{"formula": "Ba3SrTe4", "sg": "Pm-3m", "xc": "DFT-PBEsol", "cell volume per atom [Å³ per atom]": 41}
{"formula": "rhombohedral Al4C3", "xc": "DFT (LDA)", "cell volume per atom [Å³ per atom]": 11, "measured": "volume 11.42 Å³/atom (diffraction)"}
{"formula": "NaNCO", "sg": "R3m", "case": "(0001) biaxial strain, ε = -0.75%", "xc": "DFT-PBEsol", "cell volume per atom [Å³ per atom]": 14, "measured": "unstrained NaNCO (R3m): volume 13.93 Å³/atom (diffraction)"}
{"formula": "CsCl-type YAu", "xc": "DFT-PBEsol", "cell volume per atom [Å³ per atom]": 22, "measured": "volume 22.54 Å³/atom (diffraction)"}
{"formula": "rock-salt SnAs", "case": "at p = 4.5 GPa", "xc": "PET-MAD-S 1.6 (machine-learned potential)", "cell volume per atom [Å³ per atom]": 23}
{"formula": "LiAlSi", "sg": "F-43m", "xc": "DFT-PBEsol", "cell volume per atom [Å³ per atom]": 17, "measured": "volume 17.38 Å³/atom (diffraction)"}
{"formula": "cubic Rb2GeF6", "sg": "Fm-3m", "xc": "DFT-PBEsol", "cell volume per atom [Å³ per atom]": 17, "measured": "Rb2GeF6 (P63mc): volume 16.35 Å³/atom (diffraction)"}
{"formula": "rock-salt CsH", "sg": "Fm-3m", "xc": "PET-OMAD-S (machine-learned potential)", "cell volume per atom [Å³ per atom]": 31, "measured": "volume 32.40 Å³/atom (diffraction)"}